Simulation summary

yttrium nickel boride Y2Ni6B in No. 225 | optB86b-vdW | N(E) within ~0.2 eV of E_F: 0.692 states/eV per atom
Mn2CSb in No. 194, constrained to the Nb2CSb lattice | DFT (LDA) | N(E) within ~0.2 eV of E_F: 0.562 states/eV per atom | spin polarisation in the vicinity of the Fermi level: -8.00 % | maximum local spin moment: 2.354 μB
Ba3SiO in No. 74, external pressure of 1.5 GPa | DFT (r2SCAN) | min. optical phonon freq. at Γ (imag. as negative): 11.49 cm⁻¹
copper indium gallium sulfide Cu2InGaS4 in No. 82 | r2SCAN+D3(BJ) (remark: doubtful: it includes the strain energy of another functional's geometry) | E_form: -0.7 eV per atom
Pd4Zn3Al in I4/mmm | TM (remark: doubtful: the cell isn't fully relaxed) | N(E) within ~0.2 eV of E_F: 0.348 states/eV per atom
Pt3STe3Se2 in R3 | optB88-vdW | N(E) within ~0.4 eV of E_F: 0.331 states/eV per atom | G_H: 30.31 GPa | Hill Young's modulus E_H: 76.52 GPa | elastic modulus C11: 152.4 GPa | elastic modulus C12: 49.98 GPa | elastic modulus C13: 33.37 GPa
manganese cobalt copper nitride MnCo2CuN in No. 123 | MACE-MPA-0 (machine-learned potential) | E_form: -0.1 eV per atom
beta-PbO in Pbcm, +1% biaxial strain in the (100) plane | rVV10 | energy difference ΔE with respect to the unstrained lattice: 1.102 meV atom⁻¹ | mean in-plane normal stress in the tension-positive convention: 0.857 GPa
Ti-Au compound TiAu2 in No. 139 | hybrid DFT (HSE06) | N(E) within ~0.2 eV of E_F: 0.313 states/eV per atom | spin polarisation in the vicinity of the Fermi level: 31.89 % | maximum local spin moment: 0.732 μB
wurtzite BeO in P63mc, +1% biaxial strain in the (10-10) plane | PET-MAD-S 1.6 (machine-learned potential) | average volume per atom: 7 Å³ per atom [measured: unstrained BeO (P63mc): volume 6.90 Å³/atom (diffraction)]
InBi2AsTa4O16 in P1 | N12 (remark: doubtful: it includes the strain energy of another functional's geometry) | E_form: -2.2 eV per atom
copper gallium selenide CuGaSe2 in No. 84 | PET-OMAD-S (machine-learned potential) (remark: without LO-TO splitting) | highest optical phonon frequency at Γ: 315 cm⁻¹ [measured: CuGaSe2 (chalcopyrite, I-42d): highest zone-centre phonon 273 cm⁻¹ (single crystal, E mode, Raman)]
Al2B4As3Sb3 in P3m1 | DFT-PBEsol (remark: without LO-TO splitting) | highest optical phonon frequency at Γ: 645 cm⁻¹
gold indium antimonide AuInSb2 in No. 99 | DFT (r2SCAN) (remark: doubtful) | mean Fermi speed: 9.186 10⁵ m/s
CaCdO2 in R-3m | DFT-PBEsol | bulk modulus: 129 GPa
La4Se3S3 in No. 26 | DFT-PBEsol | average volume per atom: 26 Å³ per atom
HfNb in Cmmm | MS-B86bl | average volume per atom: 20 Å³ per atom
Ti-Ag compound TiAg in No. 51 | DFT-PBEsol | magnetization M: 0.2 Bohr magnetons per atom
Ba3PCl3 in No. 221 | DFT-PBEsol (remark: doubtful) | direction-averaged optical dielectric constant: 5.171 | mean long-wavelength refractive index: 2.274
Mg-Ni-Ag compound MgNi3Ag2 in No. 164 | DFT-PBEsol | average volume per atom: 13 Å³ per atom
Ru2CoAl4 in R-3m, -1% uniaxial strain along [11-20] | SOGGA | N(E) within ~0.2 eV of E_F: 0.508 states/eV per atom | energy difference ΔE with respect to the unstrained lattice: 0.930 meV atom⁻¹ | axial stress under uniaxial loading (tensile positive): -1.997 GPa
SrSnF6 in R-3m | PET-MAD-S 1.6+D3(BJ) (machine-learned potential) | average volume per atom: 14 Å³ per atom
Co-Pd-Cu compound CoPdCu in No. 44 | PBEsol+SOC | calculated energy band gap: 0.0 eV
TiZr2GeO8 in No. 21 | DFT (r2SCAN) | average volume per atom: 13 Å³ per atom
ScGa2 in P21/m | HISS | N(E) within ~0.4 eV of E_F: 0.407 states/eV per atom
CsRb2KS2 in P-4m2, +1.2% uniaxial strain along [100] | DFT-PBEsol | average volume per atom: 38 Å³ per atom
indium zinc arsenide InZnAs2 in No. 10 | DFT (r2SCAN) | average volume per atom: 22 Å³ per atom
Hf2CN4 in No. 164 | DFT (r2SCAN) | harmonic average of the effective mass of holes over crystal directions: 1.410 m_0 | G_H: 31.97 GPa | Hill Young's modulus E_H: 90.67 GPa | elastic modulus C11: 242.7 GPa | elastic modulus C12: 172.3 GPa
Hg2BeSe2Te in No. 44 | PET-OMat-S (machine-learned potential) | bulk modulus: 45 GPa
stannite SnHgCu2Te4, shear strain of +2.25% between the [110] and [001] directions | DFT-PBEsol | min. optical phonon freq. at Γ (imag. as negative): 36.07 cm⁻¹
quaternary Heusler SnNiCoMn in No. 216 | hybrid DFT (HSE06) | average volume per atom: 14 Å³ per atom
K5H4F in No. 71 | hybrid DFT (HSE06) | calculated energy band gap: 4.7 eV